Computed values

| Crystal | Space group | System | lab value | Functional | Remark | Result |
|---|---|---|---|---|---|---|
| bismuth ruthenium oxide BiRuO$_3$ | R3c, no. 161 | [0001] axis strained uniaxially by +1.5% | - | PBE | - | mean transverse strain ε$_{trans}$ -0.316 % |
| FeCo$_2$CSn | P4/mmm, no. 123 | (001) in-plane biaxial strain of +1.5% | - | PET-OMat-S (machine-learned potential) | - | mean atomic volume 11.5 Å³/atom |
| NaCl-type strontium selenide | - | at 4 GPa | SrSe (Fm-3m) at ambient pressure: band gap 3.81 eV (single crystal, optical spectra) | GW (G0W0@PBE) | - | computed band gap 3.36 eV |
| tin scandium selenide SnSc$_2$Se$_4$ | - | two-dimensional structure | - | rev-vdW-DF2 | doubtful | ionisation energy 5.50 eV |
| AlCo intermetallic | Pm-3m, no. 221 | same cell size and shape as TiCo | unstrained AlCo (CsCl type, Pm-3m): bulk modulus 162 GPa | vdW-DF-cx | - | bulk elastic modulus 118 GPa |
| CsO | Immm | at 4 GPa | CsO (Immm) at ambient pressure: highest zone-centre phonon 742 cm⁻¹ (by Raman scattering) | LDA | without LO-TO splitting | highest Γ-point phonon frequency 879 cm⁻¹ |
| InBAsSb | R3m, no. 160 | - | - | PBE | - | min. optical phonon freq. at Γ (imag. as negative) 51.30 cm⁻¹ |
| Ag$_4$Bi intermetallic | Ccce, no. 68 | at 1.5 GPa | - | r²SCAN | - | mean atomic volume 21.0 Å³/atom |
| Pb3HfZr2O9 | P4/mmm | - | - | PBE | doubtful | reciprocal of the direction-averaged inverse hole effective mass 1.764 m₀ |
| GeSnO$_2$ | P4mm, no. 99 | - | - | LDA | - | reciprocal of the direction-averaged inverse hole effective mass 1.017 m₀ |
| Mn3Sn3GeO8 | P1 | - | - | PBE+U | - | mean atomic volume 19.2 Å³/atom |
| 4H-germanium | - | (10-10) in-plane biaxial strain of +2.25% | unstrained Ge (Fd-3m): volume 22.63 Å³/atom (diffraction) | optB88-vdW | - | mean atomic volume 25.1 Å³/atom |
| hafnium tin sulfide HfSnS$_4$ | P3m1, no. 156 | - | - | r2SCAN+D3(BJ) | - | reciprocal of the direction-averaged inverse hole effective mass 0.937 m₀; G$_{VRH}$ 23.52 GPa; modulus of elasticity (Hill average) 58.36 GPa; elastic constant C$_{11}$ 144.7 GPa; elastic constant C$_{12}$ 32.74 GPa |
| LaBO3 | Pnma | at 6 GPa | LaBO3 (Pnma) at ambient pressure: volume 12.52 Å³/atom (diffraction) | r²SCAN | - | mean atomic volume 11.8 Å³/atom |
| LaYO$_3$ (lanthanum yttrium oxide) | P3m1, no. 156 | +2.4% biaxial strain in (0001), no Poisson relaxation | - | PBE | doubtful | birefringence (n$_e$ − n$_o$) -0.035 |
| tin silicide Sn$_7$Si | P-43m, no. 215 | - | - | LDA | doubtful | G$_{VRH}$ 17.56 GPa; modulus of elasticity (Hill average) 47.16 GPa; elastic constant C$_{11}$ 72.70 GPa; elastic constant C$_{12}$ 38.77 GPa; elastic constant C$_{44}$ 17.97 GPa; Poisson's ratio (Hill) 0.343 |
| hafnium niobium nitride Hf$_5$NbN$_6$ | C2/m, no. 12 | - | - | PBE | - | unit-cell edge length a 13.93 Å; cell length b 3.195 Å; lattice parameter c 6.390 Å; calculated density 12.83 g cm⁻³; nearest-neighbor distance averaged over all atoms 2.234 Å; conventional-cell β 103.2 degrees |
| Be$_4$CuAl intermetallic | F-43m, no. 216 | (110) in-plane biaxial strain of -4.5% | - | CHGNet 0.3.0 (machine-learned potential) | - | mean atomic volume 9.2 Å³/atom |
| InBP$_2$ | R3m, no. 160 | (0001) in-plane biaxial strain of -2.4% | - | PBE+D4 | - | near-Fermi-level density of states (DOS, window half-width ≈ 0.2 eV) 0.152 states/eV per atom; average Fermi velocity 3.945 10⁵ m/s |
| Co3Cu2 | P3m1 | - | - | PBEsol | - | near-Fermi-level density of states (DOS, window half-width ≈ 0.2 eV) 0.844 states/eV per atom; spin polarization ratio near the Fermi energy -59.42 %; max. atomic spin moment m$_s$ 1.607 Bohr magnetons |
| ReMo₃S₇Te | No. 156 | - | - | PBEsol | - | near-Fermi-level density of states (DOS, window half-width ≈ 0.4 eV) 0.191 states/eV per atom |
| barium manganese antimonide BaMnSb$_2$ | I4/mmm, no. 139 | [110] axis strained uniaxially by +0.5% | - | SevenNet-l3i5 (machine-learned potential) | - | strain energy 0.107 meV/atom; tension-positive uniaxial stress 0.225 GPa |
| In$_4$NAs$_3$ | R3m, no. 160 | - | - | PET-OMAD-S (machine-learned potential) | - | mean atomic volume 24.8 Å³/atom |
| sodium zinc phosphide NaZnP | P4/nmm, no. 129 | [001] axis strained uniaxially by +1.5% | - | PBE+D3 | - | computed minimum vertical band gap 1.043 eV |